When a Sn substitutional on Bi in Bi2Sr2O2Se3 (C2/m) is calculated with r²SCAN with HSE06 band edges (remark: further charges may be stable), the emission width at 300 K (electron capture at charge 0) is 0.38 eV. When a statistically disordered mixed crystal of (V0.125Al0.875)2O3 (R-3c) is calculated with r²SCAN+U, the formation energy is -3.27 eV/atom. When the (100) surface of GaAuCa (Pnma) (a half-occupied layer of Ca termination above Ca and, on the other side, a half-occupied layer of Ca termination above Ga) is calculated with r2SCAN, the mean surface energy is 1.02 J/m² and the mean tensile surface stress averaged over directions is 0.4 N/m. When a Zn self-interstitial in Zn2SrSb2 (P-3m1) (in the growth environment that most promotes this defect) is calculated with r²SCAN+rVV10 with HSE06 band edges (remark: further charges may be stable), the formation energy with Fermi level in mid gap is 1.63 eV. When Bi2PbSe4 (R-3m) is calculated with r²SCAN+rVV10, the theoretical layer band gap is 1.19 eV, the theoretical layer least direct gap is 1.39 eV and the theoretical layer band gap with spin-orbit coupling is 0.60 eV. When the (0001) surface of W3MoSe4S4 (P-6m2) (ending in S over W, S, Se and W, from the bulk band edges) is calculated with r²SCAN+rVV10, the ionization potential is 5.23 eV. We ran HSE06 on a Ba substitutional on Cs in CsAsSe2 (Pbca) and found that its transition level above valence band (+1/0) is 1.48 eV, its transition level below conduction band (+1/0) is 0.53 eV, its transition level above valence band (0/-1) is 1.68 eV and its transition level below conduction band (0/-1) is 0.32 eV. When a Cl substitutional on O in V2CaO6 (C2/m) (4i site at (0.09, 0, 0.73)) is calculated with r²SCAN with HSE06 band edges, the zero phonon line (hole capture at charge 0) is 2.59 eV, the relaxation energy (hole capture at charge 0) is 0.73 eV, the mean phonon energy (hole capture at charge 0) is 85 meV, the lower bound on the Huang Rhys factor (hole capture at charge 0) is 8.6, the classical barrier to nonradiative capture (hole capture at charge 0) is 1.19 eV and the emission peak if radiative (hole capture at charge 0) is 1.86 eV. When CaSe (Fm-3m) is measured, the electron affinity is 2.32 eV (temperature dependence of conductivity and thermionic emission). We ran HSE06 on the (110) surface of rock-salt CaSe (Fm-3m) (ending in CaSe over CaSe, from the bulk band edges) and found that its electron affinity is 2.30 eV. When Sb on Se's site in GeAsSe (Pnna) is calculated with HSE06, the transition level above valence band (+1/0) is 0.73 eV, the transition level below conduction band (+1/0) is 1.58 eV, the transition level above valence band (0/-1) is 1.44 eV and the transition level below conduction band (0/-1) is 0.86 eV. When the (100) surface of Sr2Ru2Ge2N (C2/m) (ending in half a plane of N over Sr) is calculated with r2SCAN, the work function is 2.36 eV. We ran HSE06 on a complex of a La substitutional on Hf and a Nb substitutional on Hf in monoclinic HfO2 and found that its binding energy (positive if they attract) (La_Hf(0) + Nb_Hf(+1) → La_Hf–Nb_Hf(+1)) is 0.24 eV, its binding energy (positive if they attract) (La_Hf(-1) + Nb_Hf(+1) → La_Hf–Nb_Hf(0)) is 0.38 eV, its binding energy (positive if they attract) (La_Hf(-1) + Nb_Hf(0) → La_Hf–Nb_Hf(-1)) is 0.13 eV and its binding energy (positive if they attract) (La_Hf(-1) + Nb_Hf(-1) → La_Hf–Nb_Hf(-2)) is -0.11 eV. When K migration by the interstitial mechanism in Ga2O3 (β-phase, charge +1) is calculated with RPA+ on r²SCAN's orbitals (remark: this method missed its lab check), the migration barrier (along [0 1 0]) is 0.41 eV. We ran HSE06 on the (101) surface of TiZn2O4 (Imma) (a half-occupied layer of Zn termination above Zn and 4 O, from the bulk band edges) and found that its ionization potential is 5.49 eV. When a random alloy of Mg2Ge0.371Si0.629 (Fm-3m) is calculated with r2SCAN, the mixing energy is 0.0 meV/atom, the interaction parameter is 0.000 eV per shared site, the density is 2.42 g/cm³ and the volume above Vegard's law is 0.0 %. We ran r²SCAN with HSE06 band edges on Cl on O's site in Na5Pr4Si4O16F (I-4) (site 8g at 0.11 0.38 0.03) (remark: 4f levels left out) and found that its transition level above valence band (+1/-1) is 5.01 eV and its transition level below conduction band (+1/-1) is 1.23 eV. When a Ga substitutional on Ge in Sc2GeTe4 (C2/m) is calculated with r²SCAN+rVV10 with HSE06 band edges, the transition level above valence band (0/-1) is 0.18 eV and the transition level below conduction band (0/-1) is 0.62 eV. When a dilute Mg substitutional on Co in Co2B (I4/mcm) is calculated with r2SCAN (remark: with a chemical potential of 0.0 eV for the replaced atom), the heat of solution from its element is 0.85 eV. When a Cl substitutional on Se in InSe3 (P1) (Wyckoff position 1a at (0.56, 0.9, 0.86), chemical potentials most favourable to the defect) is calculated with r²SCAN+rVV10 with HSE06 band edges, the formation energy with Fermi level at valence band top (charge +1) is 0.31 eV, the formation energy with Fermi level at valence band top (charge 0) is 1.42 eV and the formation energy with Fermi level at valence band top (charge -1) is 2.25 eV. We ran r2SCAN on the (110) surface of Zn3CdS4 (P-43m) (CdZnS2 termination above S, from the bulk band edges) and found that its electron affinity is 3.91 eV. When an O substitutional on As in CuPt-ordered In2AsP is calculated with r²SCAN+rVV10 with HSE06 band edges, the transition level above valence band (+1/0) is 0.82 eV and the transition level below conduction band (+1/0) is 0.01 eV. When a F substitutional on O in RbH2PO3 (P21/c) (4e site (0.45, 0.51, 0.85)) is calculated with r²SCAN with HSE06 band edges (remark: further charges may be stable), the transition level above valence band (+1/-1) is 4.84 eV and the transition level below conduction band (+1/-1) is 3.26 eV. When the (001) surface of RhMg5 (C2/m) (a half-occupied layer of Mg termination above Mg and Mg) is calculated with r2SCAN, the work function is 3.62 eV. We ran r²SCAN with HSE06 band edges on a F substitutional on O in Ga3Sr3SbSi2O14 (P321) (2d position, fractional coordinates 1/3, 2/3, 0.78, growth conditions that best promote this defect) and found that its formation energy with Fermi level at valence band top (charge +1) is -2.51 eV and its formation energy with Fermi level at valence band top (charge -1) is 7.26 eV.